Within r²SCAN+rVV10, Ga in Cmce is found to have a volume of 18.9 Å³/atom. Experiment gives Ga (Cmce) a volume of 19.59 Å³/atom (diffraction).